formula; symmetry; case; functional; calculated band gap [eV]; experimental value
C10H6Cl2N2S2; P-1; -; HSE06+D3; 3.47; -
RuTa7; I4/mmm; -; HISS; 0.00; -
Sc3Au2In; P4/mmm; -; DFT (r2SCAN); 0.00; -
CaIrO3-type MgGeO3; -; -0.5% biaxial strain in the (001) plane; MN15; 7.22; unstrained MgGeO3 (Pbca): optical gap 5.68 eV (polycrystal, 295 K, diffuse reflectance)
FeSbO4; I41md; +1.2% biaxial strain in the (001) plane; hybrid DFT (HSE06); 2.86; -
BiAu2Ba4P; Pmmm; -; hybrid DFT (HSE06); 0.40; -
C10H12N4O5S; P1; -; HSE06+D3; 4.22; -
CoLaH5; Immm; -; DFT (r2SCAN); 0.00; -
ULi2O4; Cmmm; -; hybrid DFT (HSE06); 3.94; -
NiCo2NbSi5; P3m1; -; PBEsol+DMFT; 0.00; -
C15 Co2Sc; -; no spin; DFT (r2SCAN); 0.00; Co2Sc (MgCu2 type, Fd-3m): band gap 0 eV (a metal, no gap)
RbCuWO4; I-4; +3% biaxial strain in the (001) plane; hybrid DFT (HSE06); 3.08; -